Calculated properties

gamma-LiFeO₂, double counting: following, kelvin: 600 | PBEsol+DMFT at 600 K, paramagnetic | paramagnet's gap by DMFT: 3.3 eV | paramagnet's largest lasting local moment along one axis by DMFT: 4.7 μB | largest instantaneous local moment along one axis by DMFT: 4.72 μB
MnNb₂S₄ (Pnnm) | HSE06+D3 | volume: 16.9 Å³ per atom
TmAu₂ (Imma) | DFT (PBE) | volume: 21.7 Å³ per atom [observed: TmAu2 (I4/mmm): volume = 19.69 Å³/atom (diffraction)]
AlSiTe3 (P-31m) | HSE06 hybrid DFT | computed least direct gap: 1.74 eV
SrCaTiO₄ (P4/nmm) | r2SCAN meta-GGA | formation energy: -3.34 eV per atom
MgMnCu₂P₂ (Pmn2₁) | r2SCAN meta-GGA | largest atomic moment: 4.00 μB | magnetisation: 0.00 T | lead of parallel spins over the best other order: -132 meV per magnetic atom
Y2Mn6O9 (C2/m) | r2SCAN+U | net magnetic moment: 0.00 μB per atom
NaGdSiS₄ (Pnma) | HSE06 hybrid DFT | net magnetic moment: 1.00 μB per atom
Na4AgBr5 (R-3m) | HSE06 hybrid DFT | computed band gap: 4.05 eV
CrBrCl (Pmn2₁) | r2SCAN+rVV10 | lead of parallel spins with both orders on one structure: -4.8 meV per magnetic atom | change of the lead of parallel spins for each 1% more volume: 0.59 meV per magnetic atom | excess volume of parallel spins over the opposed order: 0.55 % | size of the moments with parallel spins over that in the opposed order: 1.01 | size of the change in the lead of parallel spins for 1% more volume: 0.59 meV per magnetic atom | size of the change of volume that would bring the two orders level: 2.8 %
Ca₃AlAs₃ (Pnma) | r2SCAN+rVV10 | density: 3.63 g/cm³ | energy above competing phases: -28 meV/atom | cohesive energy: 4.07 eV/atom
CuF₃ (R3̄c), compare: mixture | DFT (PBE) | volume in PBE: 12.24 Å³ per atom | formation energy in PBE: -1.351 eV per atom | largest moment on an atom in PBE: 0.85 μB
ScSeBr (Pmmn) | DFT (PBE) | density: 3.57 g/cm³ | energy above competing phases: -3 meV/atom | cohesive energy: 4.44 eV/atom
BaNi₃FeO₈ (C2/m) | r2SCAN+U | formation energy: -1.38 eV per atom
CaV₂O₅ (C2/c) | r2SCAN meta-GGA | net magnetic moment: 0.25 μB per atom
Li₃In (P6₃/mmc) | DFT (PBE) | net magnetic moment: 0.00 μB per atom
Gd₃Rh₂IrSn₃ (P6̄2m) | r2SCAN meta-GGA | shear modulus: 37 GPa | Young's modulus: 102 GPa
Y₂Pt₃Si (Pc) | r2SCAN, from the Fermi surface | mean plasma frequency: 1.93 eV
BaRuO₄ (I4₁/a), bands: r2scan | r2SCAN meta-GGA | width W of the frontier d bands: 0.62 eV | strongest hopping in the frontier d bands: 0.057 eV | spread of the frontier d orbitals' levels: 0.07 eV
Tl2Hf5Se8Br6 (P-3) | r2SCAN+rVV10 | density: 6.75 g/cm³ | energy above competing phases: 13 meV/atom | cohesive energy: 4.72 eV/atom
Cs₃Au₃Sb₂ (Cccm) | HSE06 hybrid DFT | computed least direct gap: 1.70 eV
KPtTl₂ (R3̄m) | r2SCAN+rVV10 | density: 8.99 g/cm³ | energy above competing phases: 71 meV/atom | cohesive energy: 3.07 eV/atom | states at Fermi level: 0.32 per eV per atom
γ-MnSe | r2SCAN+rVV10 | largest atomic moment: 4.24 μB | magnetisation: 0.00 T | lead of parallel spins over the best other order: -132.9 meV per magnetic atom
MnPdGa (P6₃/mmc) | r2SCAN+rVV10 | formation energy: -0.52 eV per atom